Hg₃S₂F₂ in I2₁3 / r²SCAN / r2SCAN gap without SOC: 2.42 eV
SrAsS3 in P1 / r²SCAN / r2SCAN gap without SOC: 1.90 eV
Ra₂CePtO₆ in Fm3̄m / r²SCAN / r2SCAN gap without SOC: 1.56 eV
Ra3SrCa2Mo2O12 in P-4m2 / r²SCAN / r2SCAN gap without SOC: 2.49 eV
MgTa₂Co₃Sb₃ in Cc / r²SCAN / r2SCAN gap without SOC: 1.16 eV
Bi₂Ge₂O₇ in C2/m / r²SCAN / r2SCAN gap without SOC: 2.43 eV
SrCuInTe₃ in P2₁/m / r²SCAN / r2SCAN gap without SOC: 0.22 eV
VO₂F in Cc / r²SCAN / r2SCAN gap without SOC: 1.82 eV
ScVRh₂Sb₂ in Pmn2₁ / r²SCAN / r2SCAN gap without SOC: 0.37 eV
NH₄Be₂(BO₃)F₂ in R3 / r²SCAN / r2SCAN gap without SOC: 6.78 eV [experiment: NH4Be2(BO3)F2 (R32): optical gap 8.12 eV (UV absorption edge)]
LaMoO₅ in P2₁/c / r²SCAN / r2SCAN gap without SOC: 2.61 eV
Ra3HfSn2O9 in P-3m1 / r²SCAN / r2SCAN gap without SOC: 2.93 eV
Sr2CoTaO6 in Fm-3m / r²SCAN / r2SCAN gap without SOC: 1.69 eV
Rb5Au2OCl in Immm / r²SCAN / r2SCAN gap without SOC: 1.08 eV
KSb3O4Br2 in Amm2 / r²SCAN / r2SCAN gap without SOC: 2.17 eV
Cs₃KBi₂O₅ in Cm / r²SCAN / r2SCAN gap without SOC: 3.07 eV